How well do first-principles methods describe zinc-blende CdTe?

Poisson's ratio
- calculated, MS2: 0.344
- calculated, PET-OMat-S (machine-learned potential): 0.334
- calculated, r²SCAN: 0.344
- calculated, PBE0: 0.329
- calculated, DFT-LDA: 0.352
- calculated, vdW-DF-cx: 0.365
- calculated, vdW-DF2: 0.333
- calculated, Stillinger-Weber (force field): 0.298
- calculated, GGA-PBE: 0.332
- calculated, vdW-DF3-opt2: 0.351
- calculated, B3LYP: 0.309
- calculated, r2SCAN0: 0.336
- calculated, HSE: 0.327
- calculated, PET-MAD-S 1.6 (machine-learned potential): 0.386
- lab: 0.41 (zincblende)
- lab: 0.4

Pressure slope of the gap
- calculated, r2SCAN+rVV10: 75.3 meV/GPa
- lab: 79 meV/GPa (electroreflection)

Electronic dielectric constant
- calculated, r2SCAN, on the r2SCAN+D4 structure: 7.5
- calculated, GGA-PBEsol: 9.06
- calculated, PBE0: 6.96
- calculated, r2SCAN+rVV10 with independent particles and HSE06's gap, on the r2SCAN+rVV10 structure: 7.17
- calculated, RPBE: 8.81
- calculated, r2SCAN with independent particles and G0W0's gap: 6.85
- calculated, GGA-PBE: 9.05
- calculated, r2SCAN shifted to the HSE06 gap + spin-orbit coupling: 7.23
- calculated, DFT-LDA: 9.29
- calculated, r2SCAN+rVV10 with independent particles and r2SCAN+rVV10's gap, on the r2SCAN+rVV10 structure: 7.76
- calculated, HSE: 7.04
- calculated, r²SCAN: 7.49
- calculated, r2SCAN and r2SCAN+rVV10: 7.49
- calculated, revPBE+D3: 8.37
- lab: 7.3 (single crystal, 293 K, polished on pitch, infrared reflectivity)
- lab: 7.1
- lab: 7.18 (zincblende)

C12
- calculated, rev-vdW-DF2: 32.17 GPa
- calculated, GGA-PBEsol: 35.92 GPa
- calculated, PBE0: 33.2 GPa
- calculated, r2SCANh: 34.8 GPa
- calculated, r²SCAN: 34.9 GPa
- calculated, vdW-DF-cx: 36.16 GPa
- calculated, GGA-PBE: 29.99 GPa
- calculated, LAK: 30.5 GPa
- calculated, DFT-LDA: 40.08 GPa
- calculated, optB86b-vdW: 33.68 GPa
- calculated, HSE: 32.6 GPa
- calculated, r2SCAN+D4: 36.35 GPa
- calculated, PET-OMat-S (machine-learned potential): 29.27 GPa
- calculated, OFR2: 36 GPa
- lab: 37.4 GPa (293 K)
- lab: 36.5 GPa (single crystal, 293 K, ultrasonic)
- lab: 37 GPa (zincblende)
- lab: 38.3 GPa (cubic, single crystal, 77 K, ultrasonic or resonance frequency)

TO phonon
- calculated, rVV10: 133 cm⁻¹
- calculated, r2SCAN+D4: 139 cm⁻¹
- calculated, PET-OMat, harmonic, on a structure that the potential relaxed and DFT didn't: 130 cm⁻¹
- calculated, HSE: 135 cm⁻¹
- calculated, HSE06+D3: 150 cm⁻¹
- calculated, BLYP: 118 cm⁻¹
- calculated, r²SCAN: 136 cm⁻¹
- calculated, PET-OMAD, harmonic, on a structure that the potential relaxed and DFT didn't: 143 cm⁻¹
- calculated, DFT-LDA: 148 cm⁻¹
- calculated, r2SCAN+rVV10: 140 cm⁻¹
- calculated, PBE0: 136 cm⁻¹
- calculated, B3LYP: 126 cm⁻¹
- calculated, GGA-PBEsol: 141 cm⁻¹
- calculated, GGA-PBE: 130 cm⁻¹
- lab: 141 cm⁻¹ (zincblende, approximate, fundamental infrared lattice vibration)

Lattice constant a
- calculated, HSEsol: 6.477 Å
- calculated, rev-vdW-DF2: 6.556 Å
- calculated, PBE+D3(BJ): 6.518 Å
- calculated, HSE: 6.563 Å
- calculated, DFT-LDA: 6.422 Å
- calculated, PBE+D3: 6.517 Å
- calculated, revTPSS: 6.55 Å
- calculated, r2SCAN-L: 6.574 Å
- calculated, GGA-PBEsol: 6.493 Å
- calculated, PBE0: 6.566 Å
- calculated, GGA-PBE: 6.619 Å
- calculated, r²SCAN: 6.558 Å
- calculated, r2SCAN+D4: 6.532 Å
- calculated, r2SCAN0: 6.538 Å
- lab: 6.477 Å (cubic)

Young's modulus
- calculated, PET-MAD-S 1.6 (machine-learned potential): 25.36 GPa
- calculated, PBE+D3(BJ): 33.91 GPa
- calculated, PET-OMAD-S (machine-learned potential): 36.67 GPa
- calculated, WC: 35.86 GPa
- calculated, Stillinger-Weber (force field): 51.71 GPa
- calculated, SevenNet-0 (machine-learned potential): 27.39 GPa
- calculated, PET-OMAD-S+D3(BJ) (machine-learned potential): 35.64 GPa
- calculated, HSE: 40 GPa
- calculated, r²SCAN: 38 GPa
- calculated, GGA-PBE: 35.6 GPa
- calculated, DFT-LDA: 40.96 GPa
- calculated, PW91: 35.76 GPa
- calculated, PBE0: 40.6 GPa
- calculated, vdW-DF2: 29.2 GPa
- lab: 38.1 GPa (literature aggregate value)
- lab: 36.5 GPa (polycrystal, 298 K, hot-pressed Irtran)

Debye temperature
- calculated, SevenNet-0 (machine-learned potential): 137 K
- calculated, rev-vdW-DF2: 149.6 K
- calculated, GGA-PBEsol: 160.2 K
- calculated, RPBE: 146.8 K
- calculated, GGA-PBE: 157.3 K
- calculated, PBE+D4: 152 K
- calculated, MACE-MPA-0 (machine-learned potential): 148.4 K
- calculated, PET-OMAD-S (machine-learned potential): 157.5 K
- calculated, PET-MAD-S 1.6 (machine-learned potential): 130.5 K
- calculated, CHGNet 0.3.0 (machine-learned potential): 66.95 K
- calculated, PET-OMat-S (machine-learned potential): 153.4 K
- calculated, r²SCAN: 161.4 K
- calculated, PBE+D3(BJ): 151.4 K
- calculated, DFT-LDA: 164.9 K
- lab: 158 K (from elastic constants, from measured elastic constants)
- lab: 160.8 K (from elastic constants, limit T to 0 K)
- lab: 160 K (calorimetric, limit T to 0 K)

Volume
- calculated, PET-OMAD-S (machine-learned potential): 34.27 Å³/atom
- calculated, MS0: 34.83 Å³/atom
- calculated, MS2: 34.23 Å³/atom
- calculated, LAK: 37.46 Å³/atom
- calculated, DFT-LDA: 32.96 Å³/atom
- calculated, PBE+D3: 35.01 Å³/atom
- calculated, r2SCAN+D3(BJ)+SOC: 34.61 Å³/atom
- calculated, RPBE+U+SOC: 37.96 Å³/atom
- calculated, GGA-PBEsol: 34.22 Å³/atom
- calculated, PBEsol+D3(BJ): 33.02 Å³/atom
- calculated, MN15: 34.43 Å³/atom
- calculated, PBE0: 35.39 Å³/atom
- calculated, RPBE+D3: 35.34 Å³/atom
- calculated, r²SCAN: 35.25 Å³/atom
- lab: 34.01 Å³/atom (diffraction)

Electron mobility at 300 K
- calculated, PBEsol on HSE06 bands + spin-orbit coupling: 1283 cm²/(V s)
- lab: 1100 cm²/(V s) (zincblende)